Computed values

| formula | symmetry | case | theory | result | experiment |
|---|---|---|---|---|---|
| 2H-SnS2 | P-3m1 | at 3 GPa | r2SCAN+D3(BJ) | lowest zone-centre optic mode frequency (negative when imaginary) 218.9 cm^-1; orientation-averaged phonon thermal conductivity at 300 K 13.35 W/(m K); κL perpendicular to c at 300 K 17.57 W/(m K); isotopically pure lattice thermal conductivity κ_pure at 300 K, averaged over x, y and z 13.79 W/(m K) | SnS2 (P-3m1): thermal conductivity 3.45 W/(m K) (nanostructure, 16 nm, in the basal plane, 295 K, microfabricated thermoelectric measurement platform) |
| Y2LuAuZn2 | P-3m1 | - | PBEsol | enthalpy of formation -0.52 eV per atom | - |
| YZrIn | I4mm | - | PBEsol | enthalpy of formation -0.26 eV per atom | - |
| Ba3As2O8 | R-3m | on the lattice of Ba3V2O8 | HSE06 | calculated band gap Eg 6.25 eV | - |
| ordered Ba0.25Sr1.75Au | P3m1 | - | SevenNet-l3i5 (machine-learned potential) | polycrystalline shear wave velocity 1.325 km s⁻¹; ΘD (elastic) 124.3 K | - |
| HfTe2 | P63mc | +1% biaxial strain in the (0001) plane | r2SCAN+rVV10 | V/N 31.8 Å³/atom | - |
| Nb3Mo2Co | P4/mmm | - | PBEsol | V/N 15.5 Å³/atom | - |
| HfW2NbSi4 | Pmm2 | - | PBEsol | enthalpy of formation -0.27 eV per atom | - |
| RbK4AuAs2 | R-3m | - | vdW-DF-cx | calculated direct band gap 1.169 eV | - |
| Sr2NiP | Amm2 | lattice fixed to that of Ca2NiP | r2SCAN | calculated band gap Eg 0.00 eV | - |
| SnAs4Se7 | P-3m1 | - | TASK | calculated band gap Eg 0.57 eV | - |
| BaRaCaTeO6 | F-43m | - | PBEsol | V/N 15.0 Å³/atom | - |
| ordered HgS0.75Se0.25 | Pmn2_1 | - | HISS+SOC | calculated band gap Eg 0.70 eV | - |
| K2MgGeSe4 | I-42m | +2.4% biaxial strain in the (110) plane | r2SCAN | ε(0) 8.3 | - |
| Si2Te3 | P-31m | - | rVV10 | V/N 29.2 Å³/atom | - |
| W2Ag2CuAl3 | P4mm | - | PBEsol | ρ(300 K) 48.2 μΩ-cm | - |